How well do first-principles methods describe C4H7BrINS2 (Cc)?

Volume: lab: 14.56 Å³/atom (293 K, diffraction) | calculated: r2SCAN+D3(BJ) 13.91 Å³/atom; rVV10 13.89 Å³/atom; DFT-HSE06 16.74 Å³/atom; PET-MAD-S 1.6 (machine-learned potential) 14.86 Å³/atom; r2SCAN+rVV10 13.75 Å³/atom; PET-MAD-S 1.6+D3(BJ) (machine-learned potential) 13.91 Å³/atom; DFT-r2SCAN 14.79 Å³/atom; DFT-PBEsol 14.42 Å³/atom; HSE06+D3 14.62 Å³/atom; PET-OMAD-S+D3(BJ) (machine-learned potential) 12.95 Å³/atom